Within r²SCAN, Lu6As3Sb2Bi (C2/m) is found to have a calculated band gap of 0.00 eV.

Within r2SCAN+D3(BJ), C3H20N4O10 (Fmm2) is found to have a calculated band gap of 5.41 eV.

Within HSE, In6Al3GaP10 (indium aluminum gallium phosphide) (Pm) (-3% biaxial strain parallel to (100)) is found to have a calculated band gap of 1.73 eV.

Within HSE, gillespite-type SrCrSi4O10 is found to have a calculated band gap of 4.11 eV.

Within HSE12+SOC, W3Mo3Ni2 intermetallic (P4mm) is found to have a calculated band gap of 0.00 eV.

Within HSE03+SOC, Hf4Ru5Zn intermetallic (P4/mmm) (under an applied pressure of 15 GPa) is found to have a calculated band gap of 0.00 eV.

Ga7N3As3Sb (Imm2) was studied in HSE, where its calculated band gap equals 0.00 eV.

Within HSE, Ca4Cu8SnGeAs6 (I-42m) is found to have a calculated band gap of 0.00 eV.

3R-MoSe2 (R3m) was studied in HISS, where its calculated band gap equals 1.47 eV. Measurements on MoSe2 (R3m) find an optical gap of 1.54 eV (nanostructure, 1 layer, photoluminescence).

Within r²SCAN, VCr2Mn3 intermetallic (P4/mmm) (shear strain of +2.25% between the [001] and [110] directions) is found to have a calculated band gap of 0.00 eV.

Within HSE06+D3(BJ), HfTiSSe3 (Pm) (shear strain of +3% between the [010] and [100] directions) is found to have a calculated band gap of 0.50 eV.

Pt2Al intermetallic (Pnma) was studied in MN12-SX, where its calculated band gap equals 0.00 eV.